With PBEsol, we obtain for In2AlN2Sb (#156) a volume of 18.6 Å³/atom.
With r²SCAN, we obtain for NiIr2Se4 (#12) (uniaxial [001] strain of -2.4%) a volume of 18.2 Å³/atom.
Calculations on LaNa3Se3 (#148) with r²SCAN yield a volume of 28.9 Å³/atom.
Experimentally, unstrained Nb3Sn (Pm-3n) has a volume of 18.33 Å³/atom (diffraction). With HSE06, we obtain for A15 niobium stannide (-2% biaxial strain parallel to (110)) a volume of 18.2 Å³/atom.
Calculations on LiAg3HfTe4 (#215) with PBEsol yield a volume of 28.9 Å³/atom.
With PBEsol, we obtain for ReNiSn (P-43m) a volume of 16.4 Å³/atom.
As measured, NbCrN (P4/nmm) has a volume of 11.36 Å³/atom (diffraction). With PBEsol, we obtain for Z phase (NbCrN) a volume of 10.9 Å³/atom.
With PBEsol, we obtain for Nb6AlAu (#200) a volume of 17.2 Å³/atom.
With MACE-MPA-0 (machine-learned potential), we obtain for PbHg2Te3 (#164) a volume of 31.2 Å³/atom.
With PET-OMat-S+D3(BJ) (machine-learned potential), we obtain for AsCl3 (arsenous chloride) (#14) (under an applied pressure of 8 GPa) a volume of 20.5 Å³/atom.
With PBEsol, we obtain for Cu2HgSnS4 (I-42m) a volume of 20.9 Å³/atom.
Calculations on Sr2Ge3Se8 (#12) (under an applied pressure of 2 GPa) with PBEsol yield a volume of 25.2 Å³/atom.